Computed values

Q: What does GFN1-xTB (tight binding) give for trigonal Al4 As5 Ga2 N1 in P3m1, No. 156?
A: The Voigt–Reuss–Hill shear modulus is 25.74 GPa, the modulus of elasticity (Hill average) is 68.51 GPa, the elastic tensor component C11 is 105.8 GPa, the elastic tensor component C12 is 56.53 GPa, the elastic tensor component C13 is 38.93 GPa and the elastic tensor component C33 is 127.5 GPa.

Experiment gives MgSiN2 (Pna21) a shear modulus of 113 GPa (powder) and a Young's modulus of 281 GPa (powder).
Q: What does SevenNet-l3i5 (machine-learned potential) give for chalcopyrite MgSiN2?
A: The Voigt–Reuss–Hill shear modulus is 97.91 GPa, the modulus of elasticity (Hill average) is 247.9 GPa, the elastic tensor component C11 is 293.2 GPa, the elastic tensor component C12 is 104.2 GPa, the elastic tensor component C13 is 149.7 GPa and the elastic tensor component C33 is 204.2 GPa.

Task: estimate the SevenNet-0 (machine-learned potential) result for ErTaC2 in R-3m.
Answer: Voigt–Reuss–Hill shear modulus 100.3 GPa, modulus of elasticity (Hill average) 256.7 GPa, elastic tensor component C11 310.6 GPa, elastic tensor component C12 106.3 GPa, elastic tensor component C13 145.2 GPa and elastic tensor component C33 346.6 GPa

Measurements on HfN (Fm-3m) find a shear modulus of 174 GPa (rock salt), a Young's modulus of 420 GPa (ceramic, 298 K, 5% porosity), a Poisson's ratio of 0.25 (cubic) and a Debye temperature of 291 K (NaCl type, 298 K, diffraction, X-ray Debye-Waller factors).
Task: estimate the PBE result for rock-salt HfN in Fm-3m, No. 225.
Answer: Voigt–Reuss–Hill shear modulus 156.9 GPa, modulus of elasticity (Hill average) 394.7 GPa, ν_VRH 0.258, isotropic aggregate VP 5.922 km/s, shear sound speed (polycrystalline) 3.382 km/s and ΘD (elastic) 493.6 K

Q: What does PET-OMat-S (machine-learned potential) give for NiCuAl in P3m1?
A: The Voigt–Reuss–Hill shear modulus is 52.02 GPa, the modulus of elasticity (Hill average) is 138.1 GPa, the elastic tensor component C11 is 199.9 GPa, the elastic tensor component C12 is 98.10 GPa, the elastic tensor component C13 is 84.05 GPa and the elastic tensor component C33 is 279.2 GPa.

Q: What does MACE-MPA-0 (machine-learned potential) give for hexagonal Li1 Mg1 Pt4 in P-6, No. 174?
A: The Voigt–Reuss–Hill shear modulus is 50.71 GPa, the modulus of elasticity (Hill average) is 137.1 GPa, the elastic tensor component C11 is 262.3 GPa, the elastic tensor component C12 is 133.5 GPa, the elastic tensor component C13 is 94.60 GPa and the elastic tensor component C33 is 229.2 GPa.

Q: What does Stillinger-Weber (force field) give for trigonal Hg1 S1 Te1 Zn1 in P3m1, No. 156?
A: The Voigt–Reuss–Hill shear modulus is 23.54 GPa, the modulus of elasticity (Hill average) is 62.91 GPa, the elastic tensor component C11 is 98.70 GPa, the elastic tensor component C12 is 51.02 GPa, the elastic tensor component C13 is 44.60 GPa and the elastic tensor component C33 is 98.66 GPa.

Task: estimate the SevenNet-0 (machine-learned potential) result for cubic Cd3 Te4 Zn1 in P-43m, No. 215.
Answer: Voigt–Reuss–Hill shear modulus 10.58 GPa, modulus of elasticity (Hill average) 28.86 GPa, elastic tensor component C11 44.12 GPa, elastic tensor component C12 30.86 GPa, elastic tensor component C44 14.48 GPa and ν_VRH 0.364

Task: estimate the PET-MAD-S 1.6 (machine-learned potential) result for trigonal C2 Nb1 Si1 in P3m1, No. 156.
Answer: Voigt–Reuss–Hill shear modulus 103.4 GPa, modulus of elasticity (Hill average) 264.2 GPa, elastic tensor component C11 350.8 GPa, elastic tensor component C12 90.05 GPa, elastic tensor component C13 126.4 GPa and elastic tensor component C33 409.9 GPa

Q: What does MACE-MPA-0+D3(BJ) (machine-learned potential) give for monoclinic Cd1 Mg1 Se4 Zn2 in Pm, No. 6?
A: The Voigt–Reuss–Hill shear modulus is 18.12 GPa and the modulus of elasticity (Hill average) is 48.84 GPa.

Q: What does PET-OMAD-S (machine-learned potential) give for trigonal Cu2 Mg1 N2 in P-3m1, No. 164?
A: The Voigt–Reuss–Hill shear modulus is 45.35 GPa, the modulus of elasticity (Hill average) is 123.6 GPa, the elastic tensor component C11 is 216.8 GPa, the elastic tensor component C12 is 130.5 GPa, the elastic tensor component C13 is 130.6 GPa and the elastic tensor component C33 is 160.7 GPa.

Q: What does MACE-MPA-0 (machine-learned potential) give for HfTiSiGeO8 in I-4m2?
A: The Voigt–Reuss–Hill shear modulus is 70.44 GPa, the modulus of elasticity (Hill average) is 189.8 GPa, the elastic tensor component C11 is 291.5 GPa, the elastic tensor component C12 is 168.9 GPa, the elastic tensor component C13 is 139.4 GPa and the elastic tensor component C33 is 390.4 GPa.

Task: estimate the PET-OMat-S (machine-learned potential) result for C5SiN8 in R-3m.
Answer: Voigt–Reuss–Hill shear modulus 153.7 GPa, modulus of elasticity (Hill average) 382.5 GPa, elastic tensor component C11 692.9 GPa, elastic tensor component C12 274.2 GPa, elastic tensor component C13 50.49 GPa and elastic tensor component C33 340.8 GPa

Q: What does PET-MAD-S 1.6 (machine-learned potential) give for Sc4InN5 in R-3m?
A: The Voigt–Reuss–Hill shear modulus is 143.7 GPa, the modulus of elasticity (Hill average) is 346.8 GPa, the elastic tensor component C11 is 408.3 GPa, the elastic tensor component C12 is 97.17 GPa, the elastic tensor component C13 is 87.96 GPa and the elastic tensor component C33 is 408.3 GPa.

Task: estimate the optB88-vdW result for rhombohedral Ag1 La1 O2 in R-3m, No. 166.
Answer: Voigt–Reuss–Hill shear modulus 22.57 GPa, modulus of elasticity (Hill average) 62.68 GPa, elastic tensor component C11 142.6 GPa, elastic tensor component C12 58.24 GPa and elastic tensor component C13 66.82 GPa

As measured, ZnO (P63mc) has a shear modulus of 44.2 GPa (zincite, polycrystal, 298 K, 99% dense, ultrasonic interferometry), a Young's modulus of 123 GPa (298 K, isotropic average from single-crystal elastic constants), a C11 of 209.7 GPa (zincite, single crystal, 298 K), a C12 of 121.1 GPa (single crystal, 300 K), a C13 of 105.1 GPa (single crystal) and a C33 of 210.9 GPa (zincite, single crystal, 298 K).
Q: What does MACE-MPA-0 (machine-learned potential) give for wurtzite ZnO in P63mc?
A: The Voigt–Reuss–Hill shear modulus is 40.12 GPa, the modulus of elasticity (Hill average) is 109.2 GPa, the elastic tensor component C11 is 189.8 GPa, the elastic tensor component C12 is 111.6 GPa, the elastic tensor component C13 is 94.09 GPa and the elastic tensor component C33 is 202.2 GPa.

Q: What does PET-OMat-S (machine-learned potential) give for rhombohedral Cd1 Mg1 Te5 Zn3 in R3m, No. 160?
A: The Voigt–Reuss–Hill shear modulus is 16.52 GPa, the modulus of elasticity (Hill average) is 43.39 GPa, the elastic tensor component C11 is 61.17 GPa, the elastic tensor component C12 is 29.07 GPa, the elastic tensor component C13 is 23.52 GPa and the elastic tensor component C33 is 73.80 GPa.

Q: What does MACE-MPA-0 (machine-learned potential) give for monoclinic Nb1 S6 Se2 Sn3 in Cm, No. 8?
A: The Voigt–Reuss–Hill shear modulus is 20.03 GPa and the modulus of elasticity (Hill average) is 50.20 GPa.

Task: estimate the PBE result for cubic Ge5 Si3 in P-43m, No. 215.
Answer: Voigt–Reuss–Hill shear modulus 54.12 GPa, modulus of elasticity (Hill average) 129.4 GPa, elastic tensor component C11 125.5 GPa, elastic tensor component C12 43.73 GPa and elastic tensor component C44 65.32 GPa

Task: estimate the PBEsol result for trigonal Al1 In1 N3 Sc1 in P3m1, No. 156.
Answer: Voigt–Reuss–Hill shear modulus 127.2 GPa, modulus of elasticity (Hill average) 318.2 GPa, elastic tensor component C11 405.0 GPa, elastic tensor component C12 134.3 GPa and elastic tensor component C13 99.81 GPa

Q: What does PET-OMat-S+D3(BJ) (machine-learned potential) give for trigonal As1 Cd2 I1 in P3m1, No. 156?
A: The Voigt–Reuss–Hill shear modulus is 8.72 GPa, the modulus of elasticity (Hill average) is 23.67 GPa, the elastic tensor component C11 is 59.67 GPa, the elastic tensor component C12 is 35.20 GPa, the elastic tensor component C13 is 9.53 GPa and the elastic tensor component C33 is 37.32 GPa.

Q: What does PET-OMAD-S (machine-learned potential) give for monoclinic N3 Sc2 Y1 in P2/m, No. 10?
A: The Voigt–Reuss–Hill shear modulus is 143.2 GPa, the modulus of elasticity (Hill average) is 342.1 GPa, the ν_VRH is 0.195, the isotropic aggregate VP is 8.694 km/s, the shear sound speed (polycrystalline) is 5.352 km/s and the ΘD (elastic) is 763.1 K.

Task: estimate the LDA result for cubic Bi1 Cs3 in Fm-3m, No. 225.
Answer: Voigt–Reuss–Hill shear modulus 6.98 GPa, modulus of elasticity (Hill average) 18.15 GPa, elastic tensor component C11 18.62 GPa, elastic tensor component C12 13.48 GPa and elastic tensor component C44 13.25 GPa

Task: estimate the PET-OMat-S+D3(BJ) (machine-learned potential) result for hexagonal N8 Si3 Zr3 in P-6, No. 174.
Answer: Voigt–Reuss–Hill shear modulus 21.51 GPa, modulus of elasticity (Hill average) 60.37 GPa, elastic tensor component C11 124.0 GPa, elastic tensor component C12 115.0 GPa, elastic tensor component C13 47.85 GPa and elastic tensor component C33 281.4 GPa